DFT results

| compound | symmetry | system | measured | theory | remark | result |
|---|---|---|---|---|---|---|
| CaGeCl4 | No. 12 | - | - | rev-vdW-DF2 | without LO-TO splitting | highest optical phonon frequency at Γ 260 cm-1 |
| HfVAl2N2 | No. 38 | - | - | LDA | - | DOS near EF (about ±0.2 eV) 0.567 states/eV per atom |
| Ga2Al3P5 | R3m | +3.6% uniaxial strain along [11-20] | - | PET-MAD-S 1.6 (machine-learned potential) | - | volume 21 Å³/atom |
| YIn3AlN5 | No. 44 | on the lattice of ScIn3AlN5 | - | LDA | - | directionally averaged hole effective mass (harmonic mean) 0.610 m0 |
| Mg2Sc6O | No. 225 | -1.5% biaxial strain in the (110) plane | - | rev-vdW-DF2 | - | DOS near EF (about ±0.2 eV) 1.067 states/eV per atom |
| Co5Si6 | No. 71 | - | - | HSEsol | - | DOS near EF (about ±0.4 eV) 0.127 states/eV per atom; spin polarization ratio near the Fermi energy 36.51 %; largest atomic spin magnetic moment 1.199 Bohr magnetons |
| In2B2NAs3 | No. 38 | at 9 GPa | - | r²SCAN | - | unit-cell parameter a 2.750 angstrom; unit-cell edge length b 7.069 angstrom; lattice parameter c 13.05 angstrom; crystal density 6.418 g/cm³; mean nearest-neighbour distance 2.011 angstrom; min. N–1NN distance 1.496 angstrom |
| Sc8AsP3Te4 | No. 166 | on the lattice of Sc8AsP3Se4 | - | r2SCAN+SOC | - | calculated band gap Eg 0.0 eV |
| CaCuOS | No. 186 | - | - | MACE-MPA-0 (machine-learned potential) | - | softest optical mode frequency at q = 0 (negative if unstable) 64.33 cm-1 |
| Ag2SiO3 | No. 19 | +1.5% biaxial strain in the (001) plane, other dimensions held | - | B3LYP | - | calculated smallest direct gap 2.434 eV |
| BaNb2O6 | Pmma | +0.8% biaxial strain in the (010) plane | - | PET-MAD-S 1.6+D3(BJ) (machine-learned potential) | - | energy difference ΔE with respect to the unstrained lattice 1.716 meV per atom; avg. in-plane stress (+ = tension) 2.438 GPa |
| ZnAuSb | P63mc | - | - | PBEsol | - | DOS near EF (about ±0.2 eV) 0.387 states/eV per atom |
| Hg3Bi3Te5Se | No. 8 | - | - | HSE06 | doubtful: the cells may differ in a second way, such as a distortion that only some of them made, so their differences needn't come from the stated change | calculated band gap Eg 0.0 eV |
| bcc Co | - | - | Co (Im-3m): ordered moment 1.7 μB (film, for Co) | r2SCAN-L | - | DOS near EF (about ±0.2 eV) 1.241 states/eV per atom; Fermi velocity averaged over the Fermi surface 3.855 10⁵ m/s; spin polarization ratio near the Fermi energy -77.79 %; largest atomic spin magnetic moment 1.826 Bohr magnetons; relative total energy (Pm-3n phase taken as zero) -44.39 meV per atom |
| LiLa2TaO6 | No. 14 | at 12 GPa | - | PBEsol | doubtful | directionally averaged hole effective mass (harmonic mean) 1.287 m0 |
| MnCo2Ni | No. 123 | - | - | PET-OMat-S (machine-learned potential) | not the ground state | C44 154.0 GPa; Hill-averaged Poisson ratio 0.153; vL (polycrystal) 5.408 km s⁻¹; aggregate shear-wave velocity VS 3.463 km s⁻¹; Debye temperature from elastic constants 512.7 K |